| formula | symmetry | theory | bulk modulus B_0 [GPa] | experiment |
|---|---|---|---|---|
| Ti2Sc2O7 | Fd-3m, cubic | r2SCAN meta-GGA | 211 | - |
| fergusonite lanthanum orthoniobate | C2/c, monoclinic | r2SCAN meta-GGA | 103 | bulk modulus = 111 GPa (high-pressure study to 3.3 GPa) |
| Sc2InSe | P63/mmc | r2SCAN meta-GGA | 74 | - |
| ordered In0.5Ga0.5S | Pmn2_1, orthorhombic | r2SCAN meta-GGA | 27 | - |
| Co3NbTa2Si3 | Pnma, orthorhombic | r2SCAN meta-GGA | 247 | - |
| Bi2BaS4 | C2/c, monoclinic | r2SCAN meta-GGA | 12 | - |
| AlLaN2 | P2_1/c, monoclinic | r2SCAN meta-GGA | 116 | - |
| ZrCe2BaN4 | Cmmm, orthorhombic | r2SCAN meta-GGA | 135 | - |
| Zr2N2Po | P21/m | r²SCAN+rVV10 | 106 | - |
| HgPt6Ni2BaSi8 | P1, triclinic | DFT (PBEsol) | 135 | - |
| Pd4LaBaRa2 | P2_1/m, monoclinic | r2SCAN meta-GGA | 31 | - |
| BiAc2O2 | I4/mmm, tetragonal | r2SCAN meta-GGA | 58 | - |